GGA-PBEsol gives Mg₆RhIn₂ in P6̄2m, hexagonal a room-temperature resistivity of 12.9 micro-ohm cm.
HSE06 predicts that FrBe₂BO₃F₂ in R32, rhombohedral (-1% isotropic strain within the (0001) plane) has a calculated minimum direct energy gap of 7.261 eV.
r²SCAN predicts that chalcopyrite ZnGeP2 in I-42d (+0.5% biaxial strain in the (110) plane) (remark: without LO-TO splitting) has a highest optical phonon frequency at Γ of 390 cm⁻¹. When unstrained ZnGeP2 (I-42d) is measured, the highest zone-centre phonon is 399 cm⁻¹ (optical phonon spectroscopy).
r2SCAN+SOC gives TaMoCN in R3m, rhombohedral an electronic density of states near the Fermi level (within about 0.2 eV) of 0.344 states/eV per atom and a mean Fermi speed of 5.740 10⁵ m/s.
GGA-PBEsol predicts that MnGa2 in P6/mmm has an atomic volume of 14.6 Å³ per atom.
GGA-PBEsol predicts that Au₃Sn₄ in C2/m, monoclinic has an electronic density of states near the Fermi level (within about 0.2 eV) of 0.377 states/eV per atom, a VRH shear modulus G of 15.97 GPa, an E_Hill of 45.05 GPa, a Poisson's ratio ν_H in the Hill approximation of 0.410, a polycrystalline longitudinal sound velocity of 3.128 km/s and a transverse acoustic velocity v_T in polycrystalline form of 1.219 km/s.
HSE06+D3 gives magnesium telluride in R3̄m, rhombohedral (-1% [112̄0] uniaxial strain) (remark: without LO-TO splitting) a highest optical phonon frequency at Γ of 262 cm⁻¹.
SevenNet-l3i5 (machine-learned potential) predicts that W₃Rh in Pm3̄m, cubic has an incompressibility of 279 GPa.
r²SCAN gives LuGaAl₂O₆ in R3m, rhombohedral a cell length a of 3.193 Å, a c of 35.67 Å, a mass per unit volume of 6.244 g/cm³ and a mean nearest-neighbor separation of 1.935 Å.
GGA-PBEsol predicts that PtSiGe in Pmn2₁, orthorhombic has a heat of formation of -0.44 eV atom⁻¹.
optB88-vdW gives Co₂PtNiAlSi in I2₁2₁2₁, orthorhombic (-1.5% equibiaxial strain in (100), other strain components zero) an electronic density of states near the Fermi level (within about 0.4 eV) of 0.884 states/eV per atom.
GGA-PBEsol gives MgHg₂ZnTe₄ in P4̄m2, tetragonal a calculated minimum direct energy gap of 0.334 eV.